DFT results

VAsF [Cmmm] by DFT (PBEsol) (remark: not the ground state) → volume per atom 15 Å^3/atom
ZrNbCN [P4/mmm] by DFT (PBEsol) → volume per atom 11 Å^3/atom
SnSi [Pmma], -2% biaxial strain in the (010) plane by GFN1-xTB (tight binding) → volume per atom 27 Å^3/atom
4H-copper [P63/mmc] by GFN1-xTB (tight binding) → volume per atom 14 Å^3/atom; vs experiment: Cu (Fm-3m): volume 11.60 Å³/atom (diffraction)
TiGeSiO6 [P2] by DFT (r2SCAN) → volume per atom 17 Å^3/atom
SnS [P63mc] by DFT (PBEsol) → volume per atom 30 Å^3/atom; vs experiment: SnS (Pnma): volume 24.54 Å³/atom (diffraction)
TaTi3Si2Ge2 [Pmmm], (100)-plane biaxial strain: -1.5% by DFT (PBE) → volume per atom 16 Å^3/atom
Ba2LaCu2BiO7 [Pmm2] by DFT (PBE) → volume per atom 16 Å^3/atom
barium tin oxide [Imma], +1.6% uniaxial deformation along [001] by PBE+rVV10L → volume per atom 15 Å^3/atom; vs experiment: unstrained BaSnO3 (Pm-3m): volume 13.87 Å³/atom (diffraction)
theta-aluminium oxide by r²SCAN+rVV10 → volume per atom 9 Å^3/atom; vs experiment: volume 9.37 Å³/atom (diffraction)
lithium niobium gold oxide Li4NbAu3O8 [C2/m] by SevenNet-l3i5 (machine-learned potential) → volume per atom 12 Å^3/atom
Mn3RhN [Pm-3m], at 6 GPa by DFT-LDA → volume per atom 10 Å^3/atom
TaVCN [P31m], -1.5% uniaxial deformation along [11-20] by DFT (PBEsol) → volume per atom 10 Å^3/atom
ordered ZnS0.75Se0.25 [P3m1], (0001)-plane biaxial strain: +1% by Stillinger-Weber (force field) → volume per atom 21 Å^3/atom
ordered Zr0.5Hf0.5N [P-6m2] by DFT (PBE) → volume per atom 12 Å^3/atom
layered perovskite SRO214, (001)-plane biaxial strain: -0.8% by DFT (PBE) → volume per atom 14 Å^3/atom; vs experiment: unstrained Sr2RuO4 (I4/mmm): volume 13.60 Å³/atom (diffraction)
magnesium metasilicate [C2/m], (100)-plane biaxial strain: -3% by rigid-ion Morse (force field) → volume per atom 10 Å^3/atom; vs experiment: unstrained MgSiO3 (Pbca): volume 10.39 Å³/atom (diffraction)
gallium(III) antimonide, (001)-plane biaxial strain: +2% by LAK → volume per atom 31 Å^3/atom
calcium titanium oxide [R3m] by PBEsol+U → volume per atom 12 Å^3/atom; vs experiment: CaTiO3 (Pnma): volume 11.18 Å³/atom (diffraction)
Hf3WSi2 [C2] by DFT (PBE) → volume per atom 17 Å^3/atom
lutetium gallium aluminum nitride Lu2Ga2AlN5 [I4mm] by MACE-MPA-0 (machine-learned potential) → volume per atom 11 Å^3/atom
cubic double perovskite ScPb2TaO6 by DFT (PBEsol) → volume per atom 13 Å^3/atom
Mg4MnO5 [I4/mmm] by rigid-ion Morse (force field) → volume per atom 10 Å^3/atom
rutile tungsten(IV) oxide by DFT-LDA → volume per atom 11 Å^3/atom; vs experiment: WO2 (P21/c): volume 11.09 Å³/atom (diffraction)